Simulation summary

Hf2 N2 Nb1 in R-3m by PBEsol -> room-temperature resistivity 38.3 μΩ·cm
HfNbCN in I41md by r²SCAN -> room-temperature resistivity 39.7 μΩ·cm
ordered Ba<sub>0.5</sub>Ca<sub>0.5</sub> in Fd-3m by PBEsol (remark: doubtful: two programs disagree under PBEsol) -> room-temperature resistivity 76.9 μΩ·cm
Hf2 N6 Nb1 V3 in P-6m2 by PBEsol -> room-temperature resistivity 30.7 μΩ·cm
YScCuNi in F-43m by r²SCAN -> room-temperature resistivity 24.2 μΩ·cm
NiAs-type TiAs in P6<sub>3</sub>/mmc, at 2 GPa by r²SCAN -> room-temperature resistivity 33.0 μΩ·cm
C4 Hf2 Nb1 Ti1 in Pmm2, constrained to the TiTa<sub>2</sub>NbC<sub>4</sub> lattice by PBEsol -> room-temperature resistivity 13.9 μΩ·cm
Ca1 Ge1 Pt2 Ti1 in I-4m2 by PBEsol -> room-temperature resistivity 44.5 μΩ·cm
B1 Ir1 in Cmcm, constrained to the NiB lattice by PBEsol -> room-temperature resistivity 23.6 μΩ·cm
Ag1 Au1 Ba1 Ge2 in I-4m2 by r²SCAN -> room-temperature resistivity 20.9 μΩ·cm
B4 Hf1 Ta1 in Immm by PBEsol -> room-temperature resistivity 6.4 μΩ·cm
Co1 Ge1 Ta1 in P6<sub>3</sub>mc by PBEsol (remark: doubtful) -> room-temperature resistivity 36.5 μΩ·cm
NbMoSi2 in Imm2 by r²SCAN -> room-temperature resistivity 47.7 μΩ·cm
NbCu2Al in P4mm by r²SCAN -> room-temperature resistivity 11.0 μΩ·cm
C4 Hf3 Nb1 in Pmmm by PBEsol -> room-temperature resistivity 17.1 μΩ·cm
Au1 Ge1 Sc1 in P6<sub>3</sub>mc by PBEsol (remark: doubtful) -> room-temperature resistivity 50.7 μΩ·cm; vs experimental value: resistivity = 60 μΩ cm (polycrystal, 300 K)
C3 Nb2 Zr1 in Immm by r²SCAN -> room-temperature resistivity 25.3 μΩ·cm
Ni1 Sc1 Zn4 in P-6m2, constrained to the YNiZn<sub>4</sub> lattice by PBEsol -> room-temperature resistivity 47.4 μΩ·cm
Ta1 V2 W3 in Amm2, constrained to the TaNb<sub>2</sub>W<sub>3</sub> lattice by PBEsol -> room-temperature resistivity 14.5 μΩ·cm
Al2 Co1 Ir1 in Fm-3m by r²SCAN -> room-temperature resistivity 4.4 μΩ·cm
MnP-type NiSi in Pnma, +2.25% uniaxial strain along [010] by r²SCAN -> room-temperature resistivity 8.7 μΩ·cm; vs experimental value: unstrained NiSi (Pnma): resistivity = 10.5 μΩ cm (298 K)
Al4 Cu1 La2 Pd1 in Amm2 by PBEsol -> room-temperature resistivity 36.6 μΩ·cm
Al1 Cu1 Ni1 Pd1 in I-4m2 by r²SCAN -> room-temperature resistivity 4.3 μΩ·cm
delta-YH<sub>2</sub> in Fm-3m by r²SCAN -> room-temperature resistivity 16.2 μΩ·cm
In2 Nb1 in P4/mmm by r²SCAN -> room-temperature resistivity 19.5 μΩ·cm
Ru3 Ti5 in P4/mmm by PBEsol -> room-temperature resistivity 16.5 μΩ·cm
Ir2 Nb3 Ti3 in R32 by r²SCAN -> room-temperature resistivity 33.5 μΩ·cm
C1 Ga1 Hf2 in R-3m by r²SCAN -> room-temperature resistivity 17.7 μΩ·cm
B1 N1 Zr3 in R32 by PBEsol -> room-temperature resistivity 90.7 μΩ·cm
Al1 Ga1 Y1 in P-6m2 by PBEsol (remark: doubtful: it relaxed to a cell whose proportions differ from the given one's by over 8%) -> room-temperature resistivity 26.6 μΩ·cm
Au2 Pt1 Zn4 in R-3m by r²SCAN -> room-temperature resistivity 10.4 μΩ·cm
LuO in P63/mmc, on the lattice of ScO by PBEsol -> room-temperature resistivity 12.8 μΩ·cm